First-principles data

Ba3(BO3)P (space group P6_3/mmc, no. 194)
functional: r2SCAN meta-GGA
high-frequency dielectric constant ε_∞ (r2SCAN): 4.69

MoB6O12 (space group R-3, no. 148)
functional: r2SCAN+rVV10
compression modulus: 55 GPa

YCdTiO4F (space group Pnma)
functional: r2SCAN meta-GGA
net magnetization: 0.0 μB per atom

GaAl3O6 (space group P21/m)
functional: HSE06 hybrid DFT
computed band-gap energy: 5.8 eV
experiment: GaAl3O6 (alloy, R-3c): band gap 7.88 eV (film, XPS energy-loss onset)

NiCu11Ge3Sb(001) surface (space group P2_1/m, no. 11)
functional: r2SCAN meta-GGA
remark: on the NiCuGeSb side of (001), next to Ni
H2 dissociation barrier relative to the adsorbed molecule at the r2SCAN level: 0.24 eV
E_TS(H2 dissociation, r²SCAN): -0.05 eV

Ta33Zn7(001) surface (space group P2_1/m, no. 11)
functional: r2SCAN meta-GGA
work function Φ: 3.7 eV

Mg4Zn4P12ON24 (space group R3m)
functional: r2SCAN+rVV10
net magnetization: 0.0 μB per atom

ScTiSb (space group P6_3/mmc, no. 194)
functional: r2SCAN+rVV10
formation energy: -0.6 eV/atom

SrCaU2O8 (space group C2/m, no. 12)
functional: HSE06 hybrid DFT
computed minimum vertical gap between the valence and conduction bands: 3.72 eV

Ni5SiO7 (space group R3m, no. 160)
functional: r2SCAN+U
compression modulus: 202 GPa

Ni3IrN (space group Pm-3m, no. 221)
functional: r2SCAN meta-GGA
crystal density: 12.08 g/cm^3
energy relative to the most stable decomposition products: 192 meV/atom
crystal binding energy relative to isolated atoms: 4.99 eV/atom
Fermi-level density of states: 0.94 per eV per atom

TaO(BO3) (space group Imma, no. 74)
functional: r2SCAN+rVV10
crystal density: 5.42 g/cm^3
energy relative to the most stable decomposition products: 152 meV/atom
crystal binding energy relative to isolated atoms: 7.18 eV/atom
experiment: TaO(BO3) (behierite, I41/amd): density 7.86 g/cm³

HfWSi(112) surface (space group Pnma, no. 62)
functional: r2SCAN meta-GGA
surface formation energy: 2.6 J/m2

Hf4NbC4N (space group Cm)
functional: r2SCAN meta-GGA
compression modulus: 263 GPa

KNb7Bi2 (space group P4/nmm)
functional: r2SCAN+rVV10
compression modulus: 27 GPa

Al2TeO6(110) surface (space group Pbcn, no. 60)
functional: r2SCAN meta-GGA
surface formation energy: 1.7 J/m2

Tl2SiO5(11-1) surface (space group C2/c, no. 15)
functional: r2SCAN meta-GGA
surface formation energy: 0.7 J/m2

KYCdSeS2 (space group R3m, no. 160), P(S) center
functional: the study of a defect (r2SCAN+rVV10, against HSE06's band edges, with one trapped carrier's self-interaction removed)
defect formation enthalpy at mid-gap E_F under the growth conditions most favourable to the defect: 0.91 eV

NiV2O6 (space group C2/m, no. 12)
functional: r2SCAN+U+rVV10
G-modulus: 54 GPa
Young's modulus: 138 GPa

LiCuAl2Te4 (space group I-4, no. 82)
functional: r2SCAN+rVV10
volume: 28 A^3/atom

honeycomb-ordered Na3Ni2SbO6
functional: r2SCAN+U
computed minimum vertical gap between the valence and conduction bands: 3.21 eV

K2Ni2Si2O7 (space group C2/m, no. 12)
functional: r2SCAN+U
formation energy: -2.3 eV/atom

Sc6MgIn (space group Fm-3m, no. 225)
functional: r2SCAN meta-GGA
remark: the magnetic order is undecided
net magnetization: 0.0 μB per atom

HgMnTe3O12 (space group R-3, no. 148)
functional: r2SCAN+U
maximum local magnetic moment: 2.71 μB
magnetisation μ_0M: 0.00 T
energy change from FM to the most stable non-FM ordering: -2 meV per magnetic atom